DFT results

Formula; Space group; Case; Theory; Remark; Result; experiment
Fe3NiP; Pm-3m; -; LDA; -; magnetic moment 1.04 μB per atom; -
orthorhombic tungsten pentoxide; Cmmm; -; rev-vdW-DF2; -; calculated band gap 0.00 eV; -
arsenic; -; sheet, ε_biax = +2% in plane; LDA; doubtful; work function 4.31 eV; -
LuNi₂ Laves phase; -; -1.6% [001] uniaxial strain; PW91; -; density of states within about 0.2 eV of the Fermi level 0.667 states/eV per atom; -
trigonal VSnPtSe₆; P3m1; (0001) in-plane biaxial strain of +2%; rev-vdW-DF2; -; calculated band gap 0.00 eV; -
double perovskite Cs₂NaInF₆; -; -; PET-OMAD-S (machine-learned potential); -; volume 17.5 Å³ per atom; volume 17.65 Å³/atom (diffraction)
cubic Sr₂CaMoO₆; Fm3̄m; -; r2SCAN; -; calculated band gap 2.45 eV; Sr2CaMoO6 (P21/c): band gap 2.7 eV (powder, diffuse reflectance)
tetragonal WTaO₄; P4̄2₁m; in the unit cell of WIrO₄; HSEsol; -; calculated band gap 0.00 eV; -
ScAgO3; P63cm; at 2 GPa; TPSS; -; volume 12.4 Å³ per atom; -
orthorhombic Sn₂HfTiO₆; Pmm2; -; TPSS; doubtful: it includes the strain energy of another functional's geometry; formation energy -2.45 eV per atom; -
orthorhombic HfTi₃N₂; Pmn2₁; (001) in-plane biaxial strain of +1.2%; PET-OMAD-S (machine-learned potential); -; "energy relative to the unstrained cell 4.061 meV/atom; mean in-plane stress, positive in tension 4.114 GPa"; -
orthorhombic Ni₄GeSi₃; Cmc2₁; -; PBE; -; formation energy -0.42 eV per atom; -
HfVO4; P-4m2; -; mBJ; doubtful; electron effective mass 1.35 electron masses; -
monoclinic Ta₃Ti₂C₅; C2/m; -0.75% [010] uniaxial strain; r2SCAN; -; volume 10.7 Å³ per atom; -
rhombohedral Bi₂SeTe₂; R3̄m; -; vdW-DF-cx; -; formation energy -0.33 eV per atom; formation enthalpy -102 kJ/mol (at 298 K, by electromotive force measurements)
tetragonal Cd₂SSe; P4/mmm; -; LDA; -; lowest optical phonon at the zone centre (negative if imaginary) 42.29 cm⁻¹; -
hexagonal TaSi; P6₃/mmc; pressure: 4.5 GPa; r2SCAN; -; density of states within about 0.2 eV of the Fermi level 0.760 states/eV per atom; -
BiSb₃Se₃Te₃; -; sheet, uniaxial ΔL/L_0 = +2% along the in-plane direction orthogonal to a shortest lattice vector; PBEsol; -; "energy relative to the unstrained cell 2.023 meV/atom; uniaxial stress, positive in tension 1.092 N/m"; -
rhombohedral PbCdSSe; R3m; pressure: 2 GPa; PBEsol; -; lowest optical phonon at the zone centre (negative if imaginary) 70.54 cm⁻¹; -
CoCuIn2; P-6m2; -; PET-OMat-S (machine-learned potential); -; volume 17.2 Å³ per atom; -
germanium selenide; -; sheet; HSE06@PBE; -; electron affinity 3.14 eV; -
TiSiC2; P63mc; -; PBEsol; -; electron effective mass 0.66 electron masses; -
tetragonal SrAl₂ZrO₆; P4/mmm; -; PBEsol; -; "hole mass (harmonic mean over directions) 0.781 m_e; shear modulus (Hill average) 141.8 GPa; Young's modulus (Hill average) 345.9 GPa; elastic constant C11 377.8 GPa; elastic constant C12 135.2 GPa"; -
FeB-type hafnium monosilicide; -; -; PBEsol; -; density of states within about 0.2 eV of the Fermi level 0.232 states/eV per atom; -